According to DFT (PBEsol), HfO2 in No. 205 has a computed VBM–CBM gap of 3.82 eV. When HfO2 (phase not stated) is measured, the band gap is 5.8 eV (approximate value). According to DD-RSH-CAM, wurtzite ZnTe in No. 186 (uniaxial strain ∥ [0001]: +4.5%, transverse dimensions constant) has a computed VBM–CBM gap of 2.06 eV. When ZnTe (P63mc) is measured, the band gap is 2.3 eV (nanostructure, micro-photoluminescence of single nanowires at room temperature). According to r²SCAN+D3(BJ), cubic CaGeO3 perovskite in Pm-3m has a Γ-point frequency of the computational cell's topmost phonon branch of 912.4 cm⁻¹. According to SOGGA11, IrAgCu3 in No. 8 (+3.6% (001) biaxial strain) has a computed VBM–CBM gap of 0.00 eV. At the DFT (r2SCAN) level, ordered LiTa0.5Nb0.5O3 in No. 38 (+0.5% (001) biaxial strain) shows a total energy per atom referenced to zero strain of 0.316 meV/atom and an average in-plane stress (tensile positive) of 0.724 GPa. At the vdW-DF-cx level, PtRh in No. 166 shows a density of states within about 0.2 eV of the Fermi energy of 1.734 states/eV per atom, an average Fermi velocity of 4.234 10⁵ m/s, an intraband plasma frequency ωp (isotropic average) of 8.672 eV, a basal-plane Drude plasma energy ħω_p of 8.471 eV, an unscreened plasma frequency along c of 9.059 eV and a bulk resistivity × MFP, directional mean of 3.505 10⁻¹⁶ Ω m². According to DFT (r2SCAN), CMo2 in P-3m1 (remark: without LO-TO splitting) has a highest phonon wavenumber at q = 0 (without LO–TO splitting) of 601 cm⁻¹. At the DFT (r2SCAN) level, NaSrAs in No. 216 shows an orientationally averaged electronic relative permittivity εr,∞ of 5.682, a n∞ (orientational average) of 2.384 and a birefringence (ne − no) of 0.000. At the HSE12s level, wurtzite MgTe (+0.75% (0001) biaxial strain) shows a computed VBM–CBM gap of 3.25 eV. Experimentally, unstrained MgTe (β, wurtzite, P63mc) has a band gap of 3.49 eV (direct). According to hybrid DFT (HSE06), NbW3 in Immm has a density of states within about 0.2 eV of the Fermi energy of 0.300 states/eV per atom. At the PBEsol+D3(BJ) level, Cs2KCuF6 double perovskite (biaxially strained by -2.4% in the (111) plane, cell otherwise fixed) shows a highest spin moment of any atom of 1.129 μB. At the v2-sregTM level, BaIrF6 in No. 166 (biaxially strained by +1.5% in the (11-20) plane, cell otherwise fixed) shows a density of states within about 0.2 eV of the Fermi energy of 0.758 states/eV per atom, a near-EF spin polarization of -99.38 % and a highest spin moment of any atom of 0.713 μB.